Formula, Symmetry, Case, Theory, Remark, Result, measured
rhombohedral MgMoO6Sc2, R3, -, HSE, -, theoretical widest gap near the Fermi level 2.406 eV; theoretical gap between filled and empty levels 1.638 eV; largest spin moment on one atom 1.247 μB, -
triclinic Ag2AlAsS4, P1, "substitutional tin impurity at the arsenic site (SnAs), site fraction 1/4", HSE, doubtful, theoretical widest gap near the Fermi level 0.558 eV, -
monoclinic SeSr6Te5, C2/m, "neutral strontium vacancy (VSr) (site 1 of 2), 36 atoms per supercell", HSE, "doubtful: the moment doesn't fit the electron count, so bands are partly filled on this k-mesh", theoretical widest gap near the Fermi level 2.409 eV; theoretical gap between filled and empty levels 0.000 eV; net spin moment of the cell 1.609 μB; largest spin moment on one atom 0.275 μB, -
La3AgSnSe7, P63, "As substituting for Se (site 2 of 3), 1 in 14", HSE, "doubtful: the run may have ended in a false, metastable or unconverged electronic or spin state", theoretical widest gap near the Fermi level 0.570 eV; theoretical gap between filled and empty levels 0.000 eV; net spin moment of the cell 0.000 μB; largest spin moment on one atom 0.000 μB, -
wurtzite ZnSe, P63mc, "Sn substituting for Se, 1 in 18", HSE, "doubtful: the run may have ended in a false, metastable or unconverged electronic or spin state", theoretical widest gap near the Fermi level 0.781 eV; theoretical gap between filled and empty levels 0.000 eV; net spin moment of the cell 0.500 μB; largest spin moment on one atom 0.145 μB, "undoped ZnSe (wurtzite, P63mc): band gap = 2.83 eV (300 K, direct)"
LaTaO4, Cmc21, "Ba substituting for La, 1 in 4", HSE, -, theoretical widest gap near the Fermi level 3.407 eV; theoretical gap between filled and empty levels 1.361 eV; net spin moment of the cell 1 μB; largest spin moment on one atom 0.550 μB, -
tetragonal AlCu2GaTe4, I-42m, -, TM, -, theoretical widest gap near the Fermi level 0.393 eV; theoretical gap between filled and empty levels 0.393 eV, "AlCu2GaTe4 (alloy, I-42d): band gap = 1.65 eV (film, optical absorption)"
wurtzite aluminium nitride, P63mc, "substitutional iridium impurity at the aluminum site (IrAl), site fraction 1/24", DFT-LDA, doubtful, theoretical widest gap near the Fermi level 1.060 eV, "undoped AlN (2H, P63mc): band gap = 6.05 eV (direct)"
chalcopyrite copper gallium selenide, -, "substitutional hafnium impurity at the copper site (HfCu), site fraction 1/8", DD-RSH-CAM, "doubtful: the moment doesn't fit the electron count, so bands are partly filled on this k-mesh", theoretical widest gap near the Fermi level 1.307 eV; theoretical gap between filled and empty levels 0.000 eV; net spin moment of the cell 0.750 μB; largest spin moment on one atom 0.361 μB, undoped CuGaSe2 (I-42d): band gap = 1.6 eV
stannite Cu2CdGeSe4, I-42m, -, HSE, "doubtful: the k-mesh, or the interpolation on it, may be too coarse", theoretical widest gap near the Fermi level 1.022 eV; theoretical gap between filled and empty levels 1.022 eV, "band gap = 1.14 eV (powder, external quantum efficiency edge)"
hexagonal BeCrS7Y3, P63, -, rVV10, not the ground state, theoretical widest gap near the Fermi level 0.724 eV; theoretical gap between filled and empty levels 0.724 eV, -
tetragonal AlCo2SbTa2, I-42d, "neutral cobalt vacancy (VCo), 24 atoms per supercell", r²SCAN, -, theoretical widest gap near the Fermi level 0.501 eV; theoretical gap between filled and empty levels 0.000 eV, -
α-strontium carbodiimide, -, "substitutional barium impurity at the strontium site (BaSr), site fraction 1/8", PBEsol+D3, -, theoretical widest gap near the Fermi level 3.540 eV; theoretical gap between filled and empty levels 3.540 eV, -
CuCNS, P63mc, "Hg substituting for Cu, 1 in 8", HSE, doubtful, theoretical widest gap near the Fermi level 1.020 eV; net spin moment of the cell 0.500 μB; largest spin moment on one atom 0.167 μB, undoped CuCNS (P63mc): band gap = 3.6 eV
stannite CdCu2SnTe4, -, "substitutional sulfur impurity at the tellurium site (STe), 12.5% S-doped", revPBE0, doubtful, theoretical widest gap near the Fermi level 1.138 eV, -
tetragonal B2MgS4, I4/m, -, HSE, -, theoretical widest gap near the Fermi level 3.165 eV; theoretical gap between filled and empty levels 3.165 eV, -
orthorhombic ClI2Li3, Imm2, "neutral chlorine vacancy (VCl), 30 atoms per supercell", HSE, -, theoretical widest gap near the Fermi level 2.862 eV; theoretical gap between filled and empty levels 1.237 eV; net spin moment of the cell 1 μB; largest spin moment on one atom 0.070 μB, -
tetradymite-type Bi2Se2Te, -, -, r2SCAN+rVV10, -, theoretical widest gap near the Fermi level 1.012 eV; theoretical gap between filled and empty levels 1.012 eV, "Bi2Se2Te (alloy, R-3m): band gap = 0.25 eV (ARPES at 10-80 K)"
orthorhombic CsO (caesium peroxide), Cmce, "substitutional sulfur impurity at the oxygen site (SO), site fraction 1/16", DD-RSH-CAM, -, theoretical widest gap near the Fermi level 4.766 eV; theoretical gap between filled and empty levels 4.766 eV, -
Rb2CaBr4, C2/m, "Te substituting for Br (next to 2 Ca), 1 in 20", HSE, -, theoretical widest gap near the Fermi level 2.571 eV; theoretical gap between filled and empty levels 1.774 eV; net spin moment of the cell 1 μB, -
orthorhombic Cu2K3O4, Cmcm, "neutral interstitial hydrogen atom (H_i), 36 atoms per supercell", r²SCAN, -, theoretical widest gap near the Fermi level 0.300 eV; theoretical gap between filled and empty levels 0.146 eV, -
monoclinic Hf3O8Sn, C2/m, "neutral oxygen vacancy (VO) (site 2 of 3), 36 atoms per supercell", HSE, -, theoretical widest gap near the Fermi level 3.214 eV; theoretical gap between filled and empty levels 3.214 eV, -
tetragonal AsF5Fr2O, I4mm, -, optB88-vdW, -, theoretical widest gap near the Fermi level 3.189 eV; theoretical gap between filled and empty levels 3.189 eV, -
gamma-InSe, R3m, "Pt substituting for In (site 2 of 2), 1 in 14", DSH, doubtful, theoretical widest gap near the Fermi level 1.286 eV; theoretical gap between filled and empty levels 1.286 eV, "undoped InSe (rhombohedral, R3m): band gap = 1.32 eV (indirect)"